Calculated properties

Compound; Space group; System; Functional; Remark; Result; expt.
USb₂ (uranium diantimonide); #129; under uniaxial strain of +1% in the [110] direction; DFT-HSE06; -; calculated VBM–CBM gap 0.0 eV; unstrained USb2 (P4/nmm): band gap 0 eV (a metal, no gap)
1T''-vanadium(IV) telluride; -; strained +1.8% in shear between [100] and [010]; rev-vdW-DF2; -; "DOS near E_F (about ±0.2 eV) 0.574 states/eV per atom; strain energy 0.864 meV per atom; σ_shear 0.633 GPa"; -
Ti₄CoGa₃; #25; -; DFT-r2SCAN; -; "crystal density 6.245 g cm⁻³; average nearest-neighbour interatomic distance 2.510 Å; lattice constant a 3.093 Å; b lattice parameter 3.990 Å; c-axis lattice parameter 9.903 Å; average of the 7 shortest interatomic distances from the Ti site 2.690 Å"; -
IrI₃ (iridium triiodide); #12; -; r2SCAN+rVV10; -; average of the 6 shortest interatomic distances from the Ir site 2.671 Å; -
ordered Cd₀.₂₅Zn₀.₇₅O; #8; -; LAK; -; m_e* 0.17 m_0; -
MnRhAgSn; #216; -; DFT-PBEsol; -; volume per atom 16 Å³/atom; -
C10H24Cu2N4O8; P-1; at 8 GPa; rVV10; "not the ground state; doubtful; without LO-TO splitting"; highest-frequency Γ mode without LO–TO splitting 3158 cm⁻¹; -
CdGa₄P₄Se; #160; lattice fixed to that of CdGa₄As₄Se; DFT-r2SCAN; -; m_e* 0.08 m_0; -
C₁₆H₁₆N₂S₄; #2; -; HSE06+D3(BJ); -; calculated direct gap E_g,dir 2.911 eV; -
MoRh8; I4/mmm; -3% biaxial strain in the (001) plane; DFT-r2SCAN; -; volume per atom 13 Å³/atom; -
Pb₃SnSe₃Te; #38; ε_biax = -3% in the (001) plane, all other strains zero; DFT-r2SCAN; -; "average nearest-neighbour interatomic distance 2.994 Å; shortest Sn–X distance (X in the first shell) 2.961 Å; first-shell Sn bond distance (max.) 3.109 Å"; -
Cu₂ZnO₃; #164; -; DFT-r2SCAN; -; DOS near E_F (about ±0.2 eV) 0.709 states/eV per atom; -
epsilon-indium(II) selenide; -; -; HSE06+D3(BJ); -; calculated VBM–CBM gap 1.2 eV; band gap 1.31 eV (4 K, near-band-edge photoluminescence peak)
Cs₂Rb₂NiPdSe₄; #25; -; DFT-r2SCAN; -; "crystal density 4.993 g cm⁻³; average nearest-neighbour interatomic distance 2.900 Å; lattice constant a 3.734 Å; b lattice parameter 7.810 Å; c-axis lattice parameter 10.47 Å; mean radius of the first coordination shell around the rubidium site 3.650 Å"; -
NbIrCuAl₅; #156; -; rev-vdW-DF2; doubtful: it includes the strain energy of another functional's geometry; formation enthalpy -0.4 eV/atom; -
CaNi₃O₄; #223; -; rigid-ion Morse (force field); -; volume per atom 12 Å³/atom; -
L21 FeCo₂In; -; -; DFT-PBEsol; -; θ_D from elastic constants 388.6 K; -
Pd₄Cu₃Ga; #139; -; DFT-r2SCAN; -; volume per atom 13 Å³/atom; -
Sr₃Fe₂SnS₉; #164; -; DFT-HSE06; -; calculated VBM–CBM gap 0.0 eV; -
NbCu₂CoAl₂; #51; under uniaxial strain of -2% in the [010] direction; r2SCAN+rVV10; -; "DOS near E_F (about ±0.4 eV) 0.518 states/eV per atom; strain energy 1.813 meV per atom; applied uniaxial stress (σ > 0 for tension) -1.984 GPa"; -
TaCr₂B₄; #71; -; r2SCAN-L; doubtful: it includes the strain energy of another functional's geometry; formation enthalpy -0.5 eV/atom; -
OI-hafnium dioxide; -; strained +4.5% in shear between [001] and [010]; DFT-r2SCAN; -; calculated VBM–CBM gap 4.8 eV; unstrained HfO2 (P21/c): band gap 5.9 eV
Sc₂MnCuSi₄; #38; -1.2% (001) biaxial strain; CHGNet 0.3.0 (machine-learned potential); -; "strain energy 3.182 meV per atom; mean in-plane stress (negative in compression) -2.873 GPa"; -
VAlF5; Immm; -; mBEEF; doubtful: it includes the strain energy of another functional's geometry; formation enthalpy -3.5 eV/atom; -
Ba₄Pt; #221; -0.75% (001) biaxial strain; DFT-HSE06; -; volume per atom 52 Å³/atom; -
Cr₂Rh₃; #139; -; PET-OMat-S (machine-learned potential); -; "C11 82.49 GPa; C12 320.3 GPa; C13 144.2 GPa; C33 267.6 GPa; C44 100.8 GPa"; -
MgRh₄In₃; #65; -; BLYP; -; DOS near E_F (about ±0.2 eV) 0.202 states/eV per atom; -
Mn₂Fe₂Co₃; #160; -; SevenNet-0 (machine-learned potential); -; "C44 40.00 GPa; ν_H 0.387; longitudinal sound velocity v_l (polycrystalline) 6.615 km s⁻¹; aggregate shear-wave velocity V_S 2.836 km s⁻¹; θ_D from elastic constants 428.4 K"; -
LaMnIn5; P4/mmm; +1% biaxial strain in the (100) plane; AM05; -; "DOS near E_F (about ±0.2 eV) 0.637 states/eV per atom; electron spin polarization in an energy window around E_F -28.96 %; maximum local spin moment 2.975 μ_B"; -
Mg₂SnO₄ (magnesium orthostannate); #12; +1.5% uniaxial deformation along [100], cell otherwise fixed; DFT-PBEsol; -; m_e* 0.29 m_0; -
Bi₂WO₆ (bismuth tungsten oxide); #12; -3% (100) biaxial strain; DD-RSH-CAM; -; calculated VBM–CBM gap 3.4 eV; -
NbSi; #38; -; DFT (LDA); doubtful: it includes the strain energy of another functional's geometry; formation enthalpy -0.4 eV/atom; -